Simulation summary

At the r2SCAN level, BiMgF5 (space group Immm, no. 71) shows a distance to the next valence band of 0.48 eV. According to r2SCAN, Y4Rh4Ga (space group C2/m, no. 12) has a mean Bader charge (Y) of 1.62 e, a mean Bader charge (Rh) of -1.61 e and a mean Bader charge (Ga) of -0.02 e. In experiments on RhGe (Pnma), the volume is 15.01 Å³/atom (diffraction). At the r2SCAN level, RhGe (rhodium germanide) (space group P21/c, no. 14) shows a volume of 14.6 Å³ per atom. At the r2SCAN level, La2NiCuC (space group P4/mmm, no. 123) shows a wavelength (dip in reflectance) of 660 nm and a reflectance (dip in reflectance) of 48 %. According to r2SCAN, Y4CuAg3 (space group P4/mmm, no. 123) has a states at the Fermi level of 0.55 per eV per atom. At the r2SCAN level, MnFe3As4 (space group Pm, no. 6) shows an elastic constant (C11) of 174 GPa, an elastic constant (C12) of 38.0 GPa, an elastic constant (C13) of 52.6 GPa, an elastic constant (C22) of 133 GPa, an elastic constant (C23) of 27.2 GPa and an elastic constant (C33) of 147 GPa. According to r2SCAN, Y3MgAl2 (space group P4/mmm, no. 123) has an interband ε2 (3 eV) of 14 and an interband ε2 (5 eV) of 4.2. According to r2SCAN, Mn22NiC6 (space group Fm-3m, no. 225) has a states at the Fermi level of 0.52 per eV per atom. According to r2SCAN+rVV10, Pt2RhTe6 (space group C2/m, no. 12) has a mean Bader basin volume (Pt) of 20.5 Å³, a mean Bader basin volume (Rh) of 17.6 Å³ and a mean Bader basin volume (Te) of 30.4 Å³. According to r2SCAN, Y3Ni2Ga7 (space group Cmmm, no. 65) has an electrons per atom (filled shells, Y 4d) of 2.1, a band centre from the Fermi level (filled shells, Y 4d) of -2.39 eV, an electrons per atom (filled shells, Ni 3d) of 8.8, a band centre from the Fermi level (filled shells, Ni 3d) of -2.16 eV, an electrons per atom (filled shells, Ga 4s) of 1.1 and a band centre from the Fermi level (filled shells, Ga 4s) of -6.45 eV. At the r2SCAN level, Y2RuSi2 (space group P4/mbm, no. 127) shows an interband ε2 (3 eV) of 11 and an interband ε2 (5 eV) of 9.1. According to r2SCAN, Ti2Rh9Pd (space group P4/mmm, no. 123) has a nearest neighbours (Ti–Rh) of 2.68 Å, a nearest neighbours (Rh–Rh) of 2.69 Å and a nearest neighbours (Rh–Pd) of 2.70 Å.